orthorhombic Cu₂SiSeTe₂ (No. 36)
functional: BEEF-vdW
calculated energy band gap: 0.38 eV

orthorhombic Ga₃InP₃As (No. 38), uniaxial strain ∥ [001]: -1%
functional: r2SCAN
cell volume per atom: 22.1 Å3/atom

tetragonal ZnIr₂V (No. 123)
functional: PBEsol
bulk elastic modulus: 252 GPa

rhombohedral SnInPdBa (No. 160)
functional: TM
remark: doubtful: it includes the strain energy of another functional's geometry
formation energy from the elements: -0.60 eV atom⁻¹

monoclinic TaLa₂NaS₃O₃ (No. 7)
functional: M06
calculated energy band gap: 3.96 eV

orthorhombic PdSbAs (No. 31)
functional: HISS
average DOS within approximately ±0.2 eV of the Fermi level: 0.255 states/eV per atom

hexagonal InTi₂C (No. 194), uniaxial strain ∥ [0001]: -0.75%
functional: r2SCAN
lowest zone-centre optic mode frequency (negative when imaginary): 68.76 cm⁻¹

zinc-blende CdSe (F-43m)
functional: HSE06
calculated energy band gap: 1.51 eV
expt.: band gap 1.7 eV (zincblende, 300 K)

Ag2HgGeSe3Te (Cm), at 3 GPa
functional: PBEsol
cell volume per atom: 24.9 Å3/atom

monoclinic Hg₂Na₂TeSe (No. 12)
functional: r2SCAN
ρ: 5.820 g/cc
avg. NN distance rNN: 2.686 Å
unit cell dimension a: 18.83 Å
b-axis lattice constant: 5.555 Å
lattice parameter c: 7.707 Å
interaxial angle β in the conventional cell: 112.3 °

orthorhombic Pt₅Ta (No. 65), 4 GPa
functional: r2SCAN
largest Ta–ligand distance in the first coordination shell: 2.794 Å
relative volume change: -1.427 %

tetragonal ordered In₀.₂Al₀.₈Sb (No. 119), under biaxial strain of -0.8% in the (001) plane
functional: r2SCAN
E_strained − E_unstrained: 1.024 meV atom⁻¹
average of the two in-plane principal stresses (tension taken as positive): -0.679 GPa

tetragonal HgNa₂SiS₄ (No. 121), uniaxial strain ∥ [110]: -1.5%
functional: HISS
calculated energy band gap: 2.91 eV

tetragonal AuHf (No. 129)
functional: LDA
average DOS within approximately ±0.2 eV of the Fermi level: 0.476 states/eV per atom

antifluorite Mg₂Si, under biaxial strain of +3% in the (110) plane
functional: mBEEF
cell volume per atom: 21.8 Å3/atom
expt.: unstrained Mg2Si (Fm-3m): volume 21.34 Å³/atom (diffraction)

monoclinic SrSF₆ (No. 12)
functional: PBEsol
remark: without LO-TO splitting
top zone-centre optical mode: 569 cm⁻¹